Computed values

CaLuS2 (space group P4/mmm) was studied in TM, where its atomic volume equals 20.4 A^3/atom.

Within r2SCAN meta-GGA, YPb2 (space group P21/m) is found to have an atomic volume of 28.5 A^3/atom. In experiments on YPb2 (Cmcm), the volume is 27.77 Å³/atom (diffraction).

B2 TiCo (under biaxial strain of +1% in the (110) plane) was studied in DFT-LDA (remark: doubtful), where its atomic volume equals 12.3 A^3/atom.

Within DFT-LDA, ordered Hf0.5Ti1.5N (space group Imma) is found to have an atomic volume of 12.6 A^3/atom.

Within PET-OMat-S (machine-learned potential), NaAgCaPbCl6 (space group R3) is found to have an atomic volume of 28.1 A^3/atom.

Within optB86b-vdW, Al3BN2As2 (space group P3m1) is found to have an atomic volume of 14.2 A^3/atom.

TiSi3C4 (space group P3m1) (at 7.5 GPa) was studied in GFN1-xTB (tight binding), where its atomic volume equals 10.9 A^3/atom.

Nb4GeSiN2 (space group P-6m2) was studied in DFT (PBEsol), where its atomic volume equals 13.6 A^3/atom.

Al3BP3Sb (space group P3m1) (under 6 GPa pressure) was studied in r2SCAN meta-GGA, where its atomic volume equals 18.9 A^3/atom.

Mg6S2Te3Se (space group Cm) was studied in DFT (PBEsol), where its atomic volume equals 28.2 A^3/atom.

ordered In0.25Al0.75P0.5Sb0.5 (space group P3m1) was studied in PET-OMat-S (machine-learned potential), where its atomic volume equals 26.8 A^3/atom.

Within MS0, HfAuIn (space group F-43m) is found to have an atomic volume of 21.6 A^3/atom.

Within DFT (PBEsol), LaCu2BiO2S2 (space group P4mm) is found to have an atomic volume of 15.9 A^3/atom.

Mg2Cd2Hg2TeS5 (space group C2) (uniaxial [010] strain of +1.5%) was studied in r2SCAN meta-GGA, where its atomic volume equals 26.3 A^3/atom.

Within HSE06 hybrid DFT, Nb3CrC4 (space group Pm-3m) (under biaxial strain of -2% in the (001) plane) is found to have an atomic volume of 10.4 A^3/atom.

LaCoNiAs2 (space group I-4m2) was studied in optB86b-vdW, where its atomic volume equals 17.1 A^3/atom.

Within r2SCAN meta-GGA, Au2GeSSe2 (space group Cmc21) is found to have an atomic volume of 27.4 A^3/atom.

NbNi2In (space group P4/mmm) was studied in SevenNet-0 (machine-learned potential), where its atomic volume equals 15.3 A^3/atom.

CaB2ZrO6 (space group R-3c) was studied in SCAN+rVV10, where its atomic volume equals 11.4 A^3/atom.

Within rev-vdW-DF2, PtSSe (space group R-3m) is found to have an atomic volume of 20.4 A^3/atom.

ZnSiP2 (space group Pna21) was studied in r2SCAN meta-GGA, where its atomic volume equals 18.9 A^3/atom.

Within rVV10, CdAl2S4 (space group R-3m) is found to have an atomic volume of 22.0 A^3/atom. Experiment gives CdAl2S4 (I-4) a volume of 22.82 Å³/atom (diffraction).

ordered GaTe0.5Se0.5 (space group R3m) was studied in r2SCAN+rVV10, where its atomic volume equals 27.6 A^3/atom.

ordered In0.25Al0.75P0.5As0.5 (space group Cm) was studied in SCAN+rVV10, where its atomic volume equals 22.7 A^3/atom.